Calculations on a two-dimensional crystal of germanium disulphide (uniaxial strain of +3% in the sheet plane, transverse to the shortest primitive vector, no Poisson relaxation) with WC yield a CBM depth below vacuum of 4.48 eV.
Calculations on a two-dimensional crystal of ordered In0.5Ga0.5Se (biaxial strain ε_∥ = +2.4%) with HSE06@PBE (remark: doubtful) yield a CBM depth below vacuum of 4.39 eV.
In experiments on unstrained Hf5CuSn3 (P63/mcm), a = 8.51 Å (X-ray powder diffraction). With DFT (PBEsol), we obtain for hexagonal Hf5CuSn3 (P63/mcm, No. 193) (-1.2% strain applied along the [0001] axis) a lattice constant a of 8.497 Å, a lattice parameter c of 5.676 Å, a density of 12.28 g/cc, an average nearest-neighbor distance of 2.776 Å, a shortest Hf–neighbor distance in the first coordination shell of 2.646 Å and a d_max from Hf to its first coordination shell of 3.027 Å.
Calculations on a sheet of Sn3GeO4 with PBE+SOC yield an IP of 5.06 eV.
In experiments on Cs2SnCl6 (Fm-3m), the highest zone-centre phonon is 308 cm⁻¹ (vacancy-ordered double perovskite, powder, Raman spectroscopy). With PET-OMAD-S+D3(BJ) (machine-learned potential), we obtain for vacancy-ordered double perovskite cesium chlorostannate (remark: without LO-TO splitting) a maximum zone-center phonon frequency (no LO-TO splitting) of 300 cm^-1.
Calculations on trigonal Ir2Ni2SiGe (P3m1, No. 156) (at a pressure of 2.5 GPa) with DFT (PBE) yield a density of electronic states g(E) within roughly 0.2 eV on either side of the Fermi level of 0.595 states/eV per atom.
With DFT (PBEsol), we obtain for Ruddlesden-Popper Sr2TiO4 (I4/mmm) (at 5 GPa) a relative change in volume ΔV/V_0 of -3.287 %.
With PBE+U, we obtain for orthorhombic Li2MnInF7 (Imma, No. 74) a highest spin moment of any atom of 4.660 μ_B.
With SevenNet-l3i5 (machine-learned potential), we obtain for tetragonal Ba3ZrSn2O9 (P4/mmm, No. 123) a min. optical phonon freq. at Γ (imag. as negative) of 72.25 cm^-1.
When GaP0.5As0.5 (alloy, F-43m) is measured, the band gap is 2.0 eV (300 K). With HSE06@PBE, we obtain for orthorhombic ordered GaP0.5As0.5 (Pmn21, No. 31) a calculated band gap of 1.89 eV.
Calculations on monoclinic HfGeTi2O8 (P2, No. 3) (-1.2% isotropic strain within the (001) plane) with CHGNet 0.3.0+D3(BJ) (machine-learned potential) yield a cell volume per atom of 11.9 Å³ per atom.
Calculations on trigonal AuCuIn2Sn4 (P-3m1, No. 164) (-2.4% isotropic strain within the (10-10) plane) with PET-OMat-S (machine-learned potential) yield a cell volume per atom of 26.0 Å³ per atom.